With PET-OMAD-S (machine-learned potential), we obtain for lead zinc tungstate (Fm-3m) a bulk modulus B0 of 148 GPa.
With r²SCAN+D3(BJ), we obtain for C20H16Br2 (P-1) (+0.75% biaxial strain in the (001) plane) an average volume per atom of 10.4 Å^3/atom. In the lab, unstrained C20H16Br2 (P-1) shows a volume of 10.60 Å³/atom (133 K, diffraction).
Calculations on Ni2WTiHf2Si6 (Cm) with LAK (remark: doubtful: the average over energy may be far from the value at the Fermi level itself, and can even change the other way) yield a near-Fermi-level density of states (DOS, window half-width ≈ 0.4 eV) of 0.506 states/eV per atom.
With HSE06, we obtain for Pt2La3CaSi2 (Cm) a near-Fermi-level density of states (DOS, window half-width ≈ 0.4 eV) of 0.571 states/eV per atom.